First-principles data

- BaSrTa2O6 in P4/mmm: MACE-MPA-0 (machine-learned potential) min. optical phonon freq. at Γ (imag. as negative) 60.59 1/cm
- Y3O in R-3c: r2SCAN+SOC mean atomic volume 23.3 Å³/atom
- LiFeF6 in R-3, +1.8% [0001]/[11-20] shear strain: PET-OMat-S (machine-learned potential) min. optical phonon freq. at Γ (imag. as negative) 91.84 1/cm
- AgVO3 in Cm: LDA+U calculated band gap 1.98 eV
- Ti4Ru3Al in P4/mmm: PBEsol bulk modulus B0 192 GPa
- SnGe6Si in P3m1: r²SCAN a 4.062 Å, cell parameter along the c axis 13.38 Å, density 5.062 g/cc, average nearest-neighbor distance 2.472 Å
- Ag4Sn2SeS3Te2 in P1: r²SCAN average distance between S and its 4 nearest neighbours 2.507 Å
- Ba2TiSnSe6 in Fm-3m: TPSS mean atomic volume 28.2 Å³/atom
- MgAg2Cu in I4/mmm: PBEsol elastic tensor component C13 91.71 GPa, elastic tensor component C33 112.9 GPa, elastic tensor component C44 58.25 GPa, polycrystalline Poisson's ratio ν (Hill average) 0.353, polycrystalline longitudinal sound velocity 4.238 km s⁻¹, shear sound speed (polycrystalline) 2.022 km s⁻¹
- Sc2InN3 in P-3m1, uniaxial strain ∥ [0001]: +1%: GW (G0W0 from r2SCAN) calculated minimum direct band gap 3.251 eV
- HfCu4Au in F-43m: HSE06 bulk modulus B0 153 GPa
- BeCuSb in R-3m: PET-OMAD-S (machine-learned potential) min. optical phonon freq. at Γ (imag. as negative) 40.92 1/cm
- CsKH2 in R3m: AFQMC atomization energy per atom 1.811 eV/atom
- α-Ti in P63/mmc, +1% uniaxial strain along [11-20]: TM density of states within about 0.2 eV of the Fermi energy 1.041 states/eV per atom, ⟨vF⟩ 2.856 10⁵ m/s, elastic strain energy 0.521 meV/atom, stress along the uniaxial loading direction (positive for tension) 1.458 GPa
- CoCu2In2 in P3m1, at 4 gigapascals: MVS (remark: doubtful) spin polarization near the Fermi level -54.55 %, highest spin moment of any atom 1.343 Bohr magnetons
- CaZr2TeO8 in Cmmm, under biaxial strain of +3% in the (001) plane, other dimensions fixed: AM05 calculated band gap 1.85 eV
- Sr2CaSbBr3 in P4/mmm: r²SCAN a 6.392 Å, cell parameter along the c axis 6.216 Å, density 3.771 g/cc, average nearest-neighbor distance 3.121 Å, average distance between Br and its 4 nearest neighbours 3.167 Å
- Mg2Sc3AlO8 in R-3m: r²SCAN density 3.545 g/cc, average nearest-neighbor distance 1.987 Å, a 6.120 Å, cell parameter along the c axis 14.66 Å, average Sc-site bond length (6 nearest neighbors) 2.096 Å
- Cu3Ge in Pm-3m: r²SCAN density of states within about 0.2 eV of the Fermi energy 0.302 states/eV per atom, ⟨vF⟩ 10.18 10⁵ m/s
- AgPt in P4/nmm: r²SCAN mean atomic volume 16.2 Å³/atom
- PdNiSn4 in P4/mmm, at 2 GPa: PBEsol mean atomic volume 20.7 Å³/atom
- A15 Nb3Sn: PET-OMAD-S (machine-learned potential) mean atomic volume 18.2 Å³/atom [experiment: volume 18.42 Å³/atom (diffraction)]
- GeSi5N8 in F-43m, uniaxial strain ∥ [111]: +1.6%: GFN1-xTB (tight binding) mean atomic volume 9.3 Å³/atom
- SnGe2Si5 in P3m1: HSE06 (remark: without LO-TO splitting) highest Γ-point phonon frequency 491 1/cm